Simulation summary

crystal & space group & system & observed & functional & incompressibility [GPa] \\
\hline
YSiGeNbS8 & I-4m2 & - & - & MACE-MPA-0 (machine-learned potential) & 63 \\
simple cubic Bi & Pm-3m & - & Bi (R-3m): bulk modulus 31.3 GPa (cast) & LDA & 55 \\
Fe4Pt & I4/mmm & - & - & MACE-MPA-0 (machine-learned potential) & 188 \\
CoRuSi$_{8}$Ti$_{2}$ & P2/m, #10 & - & - & PET-OMat-S (machine-learned potential) & 128 \\
GeNiPd & P3m1, #156 & - & - & PET-OMat-S (machine-learned potential) & 108 \\
MnNi$_{2}$ & P$\bar{3}$m1, #164 & - & - & MEAM (force field) & 165 \\
AlAs$_{3}$GaIn & Imm2, #44 & - & - & PBE & 58 \\
Al$_{3}$As$_{2}$BSb$_{2}$ & Pmm2, #25 & - & - & LDA & 73 \\
CsCl-type AlRh & - & - & - & PBE & 196 \\
AgAu$_{3}$Cu$_{2}$Sn$_{2}$ & Pm, #6 & - & - & PET-MAD-S 1.6 (machine-learned potential) & 93 \\
AlGaNP & P3m1, #156 & - & - & PBEsol & 110 \\
N$_{4}$NbTi$_{2}$V & C2/m, #12 & - & - & PET-MAD-S 1.6 (machine-learned potential) & 269 \\
Ir3Pd & Pm-3m & - & - & PET-OMat-S (machine-learned potential) & 286 \\
C$_{2}$TaW & P4/mmm, #123 & - & - & r2SCAN & 360 \\
Al3PAsSb & P3m1 & - & - & SevenNet-l3i5 (machine-learned potential) & 60 \\
MgO$_{3}$Zn$_{2}$ & P6$_{3}$mc, #186 & cell parameters taken from CdZn$_{2}$O$_{3}$ & - & MACE-MPA-0 (machine-learned potential) & 66 \\
Co$_{2}$FeNi & I4/mmm, #139 & - & - & EAM (force field) & 162 \\
rock-salt CdSe & - & - & bulk modulus 74 GPa (6-coordinate, high-pressure phase) & LDA & 80 \\
rhombohedral BaO$_{3}$Ti & - & - & bulk modulus 124 GPa (rhombohedral perovskite, 175 K, high-pressure neutron powder diffraction) & PBE & 95 \\
cubic CdS & F$\bar{4}$3m, #216 & - & CdS (hexagonal, P63mc): bulk modulus 61.4 GPa (single crystal, 293 K, Reuss value from single-crystal elastic constants) & PBEsol & 62 \\
tetragonal Bi$_{2}$Pd & - & - & - & PBE+D3(BJ) & 71 \\
Y2AlGaO6 & R3 & - & - & MACE-MPA-0 (machine-learned potential) & 164 \\
TaNbW2 & C2/c & - & - & PET-OMAD-S (machine-learned potential) & 225 \\
AgBr$_{4}$Sc & P2/m, #10 & - & - & PET-OMat-S+D3(BJ) (machine-learned potential) & 18 \\
Al$_{2}$GaIn$_{3}$Sb$_{6}$ & P$\bar{4}$m2, #115 & - & - & MACE-MPA-0 (machine-learned potential) & 46 \\
Ga$_{2}$LiPt & Fm$\bar{3}$m, #225 & - & - & PBEsol & 119 \\
GeHfN$_{2}$ & P4/mmm, #123 & - & - & SevenNet-0 (machine-learned potential) & 230 \\
Fe$_{2}$InTm & Fm$\bar{3}$m, #225 & - & - & PBEsol & 90 \\
GeO$_{8}$SiSnTi & Imm2, #44 & - & - & SevenNet-l3i5 (machine-learned potential) & 214 \\
Al$_{3}$InO$_{8}$Zn$_{2}$ & Cm, #8 & - & - & MACE-MPA-0 (machine-learned potential) & 177 \\
Al$_{2}$Cl$_{6}$CsRb & F$\bar{4}$3m, #216 & - & - & PET-OMat-S (machine-learned potential) & 21 \\
AgCoInSb & Pmn2$_{1}$, #31 & - & - & PET-OMat-S (machine-learned potential) & 66 \\